Simulation summary

r²SCAN predicts that ZrTa2C3 (P-3m1) has a density of states within about 0.4 eV of the Fermi energy of 0.281 states/eV per atom.
WC gives a Na substitutional on Ba (NaBa) in Ba2MgB6O12 (#148) (1 in 4) (remark: doubtful: it includes the strain energy of another functional's geometry) a substitution energy E_sub of 5.82 eV.
vdW-DF-C09 gives a Hf substitutional on Ta (HfTa) (site 2 of 2) in nickel titanium tantalum oxide NiTiTa2O8 (#44) (1 in 6) a net spin magnetization integrated over the cell of 5.076 μB and a largest on-site spin moment of 1.531 μB.
GGA-PBEsol predicts that a neutral Si interstitial in GeSi5 (P3m1) (24-atom cell, Ge-rich) (remark: doubtful: it includes the strain energy of another functional's geometry) has a formation enthalpy of 3.00 eV.
GGA-PBEsol gives a (100) slab of lanthanum palladium germanide LaPd2Ge2 (#139) (6.5 Å film) a surface formation energy of 1.38 J/m2.
HSE predicts that a 2D sheet of CrGaS2Br2 (#25) (2 layers) has a calculated band gap of 1.49 eV.
optB86b-vdW predicts that the tantalum titanium selenide TaTi2Se6 (#12) has a density of states within about 0.2 eV of the Fermi energy of 0.462 states/eV per atom.
WC predicts that In4Ga2As3P3 (P1) (remark: doubtful: it includes the strain energy of another functional's geometry) has an excess enthalpy over a mechanical mixture of Imm2 In2GaP3 and Imm2 In2GaAs3 of 8.522 meV per atom.
GGA-PBEsol gives Nb6AlIn intermetallic (#200) an average volume per atom of 17.6 Å³ per atom.
GGA-PBE predicts that a slab model of the (001) surface of manganese aluminum germanide (about 12 Å thick) has a magnetic moment of 0.71 Bohr magnetons per atom.
GGA-PBE gives TaNbC2 (P-6m2) a total DOS at the Fermi energy of 0.440 states/eV per atom and an average band velocity magnitude at E_F of 6.191 10⁵ m/s.
MACE-MPA-0 (machine-learned potential) gives a sheet of Pb4SO3 a formation energy of -0.95 eV per atom.
PET-OMAD-S (machine-learned potential) gives HfNb2 intermetallic (#164) a wavenumber of the lowest-lying optical phonon at the Brillouin zone centre (negative if imaginary) of 75.69 cm^-1.
PET-OMAD-S (machine-learned potential) predicts that indium monoantimonide has an average volume per atom of 34.6 Å³ per atom. Experimentally, InSb (F-43m) has a volume of 33.98 Å³/atom (diffraction).
r²SCAN predicts that a Cd substitutional on Cu (CdCu) in copper indium oxide (#12) (under +0.75% of biaxial strain in the (11-20) plane, 1 in 9) has a substitution energy E_sub of 0.24 eV.
GGA-PBEsol predicts that a (10-10) slab of zinc monoxide (11.2 Å film) has a calculated E_g^dir of 0.888 eV. In the lab, bulk ZnO (P63mc) shows a band gap of 3.2 eV (bulk).
LDA predicts that a (001) slab of Pt2GeSi (#14) (3.7 Å film) has a density of states within about 0.2 eV of the Fermi energy of 0.569 states/eV per atom.
rev-vdW-DF2 gives a sheet of PbBrI (P3m1) (4 layers) an average nearest-neighbor distance ⟨d_NN⟩ of 3.125 angstrom, a geometric thickness (center to center of the outermost atoms) of 23.61 angstrom and an average spacing between adjacent layers of 6.679 angstrom.
GGA-PBEsol predicts that a neutral S-on-Zn antisite (site 5 of 5) in ZnS (Cm) (30-atom cell, Zn-rich) has a formation enthalpy of 5.43 eV.
GGA-PBEsol gives ferroelectric LiTaO3 (R3c) an average volume per atom of 10.5 Å³ per atom. Measurements on LiTaO3 (R3c) find a volume of 10.57 Å³/atom (293 K, diffraction).
HSE06@PBE gives the tin platinum sulfide SnPtS4 (#10) a calculated E_g^dir of 1.693 eV.
GGA-PBE predicts that a 2D sheet of indium gallium sulfide InGa3S4 has a formation energy of -0.62 eV per atom.
PBEsol+U predicts that a Zn substitutional on B in calcite-type GaBO3 (site fraction 1/8) has a net spin magnetization integrated over the cell of 1 μB and a largest on-site spin moment of 0.177 μB.
HSE gives the hafnium titanium zirconium oxide HfTiZr2O8 (#2) a calculated band gap of 4.04 eV.